DFT results

Q: What does r2SCAN give for NbN in I41md?
A: The c33 is 646.2 GPa, the c44 is 221.1 GPa, the Hill-averaged Poisson ratio is 0.203, the polycrystalline longitudinal sound velocity is 8.978 km s⁻¹, the polycrystalline transverse sound velocity is 5.478 km s⁻¹ and the Debye characteristic temperature from elastic data is 813.1 K.
In the lab, NbN (hexagonal epsilon-NbN, P63/mmc) shows a Poisson's ratio of 0.272 (ceramic, 300 K, ultrasonic interferometry), a longitudinal speed of sound of 8.77 km/s (ceramic, 300 K, ultrasonic interferometry), a transverse speed of sound of 4.91 km/s (ceramic, 300 K, ultrasonic interferometry) and a Debye temperature of 738 K (ceramic, 300 K, from elastic constants, ultrasonic interferometry).

Task: estimate the PBEsol result for Ti5Mo2C3N4 in Cm.
Answer: shortest center-to-vertex distance in the Ti coordination polyhedron 2.078 angstrom and maximum distance from Ti to its first-shell neighbors 2.146 angstrom